Computed values

formula & space group & theory & V/N [Å^3/atom] & lab value \\
\hline
Se1 Si2 Te5 Tl4 & P-1, #2 & r2SCAN+rVV10 & 31.4 & - \\
Br4 I2 Nb1 Tl1 & P1, #1 & r2SCAN+rVV10 & 36.2 & - \\
manganese oxide MnO2 & Pbcn, #60 & DFT-HSE06 & 9.0 & MnO2 (P42/mnm): volume = 9.26 Å³/atom (diffraction) \\
sodium tin sulfide Na2SnS3 & C2/m, #12 & DFT-r2SCAN & 21.2 & - \\
technetium carbide TcC & I4_1md, #109 & DFT-r2SCAN & 9.8 & - \\
intermetallic Nb4CoNi & P4/mcc, #124 & DFT-r2SCAN & 15.5 & - \\
Cu2BeO4 & I41/amd & r2SCAN+U & 9.4 & - \\
Chevrel Mo3Se4 & - & r2SCAN+rVV10 & 21.4 & volume = 21.06 Å³/atom (diffraction) \\
Ca8YBiS4F14 & P4mm & r2SCAN+rVV10 & 15.9 & - \\
H4 O1 Rh1 Sr3 & P4/mmm, #123 & r2SCAN+rVV10 & 14.4 & - \\
barium manganese oxide Ba3Mn7O10 & Pmmm, #47 & r2SCAN+U & 13.8 & - \\
intermetallic LaTiPt6 & P4/mmm, #123 & DFT-r2SCAN & 16.9 & - \\
lanthanum samarium zirconium oxide LaSmZr2O7 & Imma, #74 & DFT-r2SCAN & 14.0 & - \\
patronite VS4 & C2/c, #15 & DFT-r2SCAN & 22.7 & volume = 20.99 Å³/atom (diffraction) \\
CsLiBe2I3Cl3 & P1 & r2SCAN+rVV10 & 30.1 & - \\
rubidium aluminum oxide Rb5AlO4 & P2_1/c, #14 & DFT-r2SCAN & 21.8 & - \\
perovskite GdScO3 & - & DFT-r2SCAN & 12.5 & volume = 12.47 Å³/atom (diffraction) \\
O1 Si8 Y1 & R-3m, #166 & DFT-r2SCAN & 19.3 & - \\
ZnCoS2 & I-42d & r2SCAN+rVV10 & 18.6 & - \\
strontium calcium manganese oxide Sr2CaMn6O9 & Immm, #71 & r2SCAN+U & 12.8 & - \\
LiYMgMoN4 & Pc & DFT-r2SCAN & 13.6 & - \\
C1 Ge1 Zr3 & Cmcm, #63 & DFT-r2SCAN & 17.5 & - \\
tin oxide SnO & P2_12_12_1, #19 & DFT-r2SCAN & 19.6 & SnO (P4/nmm): volume = 17.48 Å³/atom (diffraction) \\
As4 Cd1 Ga6 Se4 & F-43m, #216 & r2SCAN+rVV10 & 24.3 & - \\
tantalum arsenide Ta9As & Cmcm, #63 & r2SCAN+rVV10 & 17.7 & - \\
YAlC & Cmcm & vdW-DF-cx & 16.0 & - \\
O6 Rb1 Te2 & C2/m, #12 & DFT-r2SCAN & 15.0 & - \\
Ta7Re4B4 & Immm & DFT-r2SCAN & 13.4 & - \\
cubic RbNiF3 & Pm-3m & r2SCAN+U & 13.6 & RbNiF3 (P63/mmc): volume = 14.09 Å³/atom (diffraction) \\
intermetallic Nb2VGa2 & P4/mbm, #127 & r2SCAN+rVV10 & 15.9 & - \\
CaGe3Se4 & R3 & B3LYP & 27.9 & - \\
cesium silver indium telluride CsAgIn2Te4 & C2/c, #15 & r2SCAN+rVV10 & 38.2 & - \\